Calculated properties

When Rb2YScSe4 (P2/m) (+1.2% uniaxial strain along [001]) is calculated with mTASK, the calculated band-gap energy is 3.04 eV.

When Re2SSeTe2 (R3m) is calculated with TASK, the magnetic moment per atom is 0.33 μB per atom.

When La2MnZnN (P4/mmm) is calculated with r²SCAN, the density of states within about 0.4 eV of the Fermi energy is 0.569 states/eV per atom and the largest local magnetic moment (spin contribution) is 3.143 Bohr magnetons.

When ordered Ba0.5Ca0.5As (P-6m2) (ε_[1-100] = -2%, uniaxial) is calculated with LDA, the lowest optical phonon frequency at Γ (imaginary shown as negative) is 97.42 cm^-1.

When ordered Mg0.2Zn0.8Te (I-4) is calculated with LDA, the harmonic average of the effective mass of holes over crystal directions is 0.207 mₑ.

We ran PBEsol+DMFT on VWP2 (Pmc21) and found that its largest persistent d-electron local moment in the paramagnet is 0.237 Bohr magnetons, its max. instantaneous d moment is 1.852 Bohr magnetons and its quasiparticle mass renormalization is 1.183.

When B2 MnPd (Pm-3m) (+5.4% shear strain between [110] and [001]) is calculated with HSE06 (remark: not the ground state), the calculated band-gap energy is 0.00 eV. When unstrained MnPd (P4/mmm) is measured, the band gap is 0 eV (metallic, no gap).

We ran GGA-PBEsol on Nb10GaGe (C2/m) and found that its E_f is -0.16 eV/atom.

We ran GW (G₀W₀@PBEsol) on B3PAsSb (P3m1) and found that its calculated band-gap energy is 1.05 eV.

When CuCoP (F-43m) is calculated with HSE12s (remark: doubtful: a missing or small moment may come from starting with too little spin, or none), the density of states within about 0.2 eV of the Fermi energy is 0.567 states/eV per atom and the ⟨vF⟩ is 6.617 10⁵ m/s.

When PbGeSn2S3Se (Pm) is calculated with SOGGA, the E_f is -0.40 eV/atom.

When SmYO2Br2 (Imma) (-1% biaxial strain in the (001) plane) is calculated with rVV10, the maximum distance from Sm to its first-shell neighbors is 2.311 Å.

When L12 Pt3Pb (Pm-3m) is calculated with PET-MAD-S 1.6 (machine-learned potential), the atomic volume is 17.3 Å³/atom. Measurements on it find a volume of 16.71 Å³/atom (diffraction).

We ran DSH on InGaSTe (Pm) ((001)-plane biaxial strain: -2%) and found that its calculated band-gap energy is 1.17 eV.

We ran HSE06+BSE on LaYCu2O4 (P-3m1) (SL with (m, n) = (1, 1)) (remark: doubtful) and found that its binding energy of the first direct exciton is 0.952 eV, its lowest optically allowed excitonic transition energy is 3.300 eV and its index of refraction at 589 nm (excitons included) is 2.343.

We ran LDA on Cd2HgZnSe4 (Cm) ((001)-plane biaxial strain: +1.6%) and found that its atomic volume is 26.4 Å³/atom.

We ran BEEF-vdW on Ba4Pt4ZnCd3 (Imm2) and found that its E_f is -0.67 eV/atom.

When Sn3S5Se (P3m1) (using the V3S5Se cell parameters) is calculated with GGA-PBEsol, the density of states within about 0.2 eV of the Fermi energy is 0.367 states/eV per atom.

We ran DD-RSH-CAM on Zn4AsPN6 (Cm) and found that its calculated band-gap energy is 4.19 eV.

We ran PET-MAD-S 1.6 (machine-learned potential) on Al3Ni2 (Immm) ((100)-plane biaxial strain: +1%) (remark: without LO-TO splitting) and found that its highest optical phonon frequency at Γ is 355 cm^-1.

We ran r2SCAN-L on PtRuCuAl3 (Pmm2) (remark: doubtful: it includes the strain energy of another functional's geometry) and found that its E_f is -0.27 eV/atom.

We ran HSE06 on CaCu2Sn2 (C2/m) and found that its lowest optical phonon frequency at Γ (imaginary shown as negative) is 97.15 cm^-1.

When PdTl2Cl6 (Fm-3m) is calculated with r²SCAN (remark: doubtful), the average electronic part of the relative permittivity is 4.462 and the directionally averaged long-wavelength refractive index is 2.112.

When HfIr2Ga (I4/mmm) (-2.4% biaxial strain in the (001) plane) is calculated with r2SCAN+D3(BJ), the calculated band-gap energy is 0.00 eV.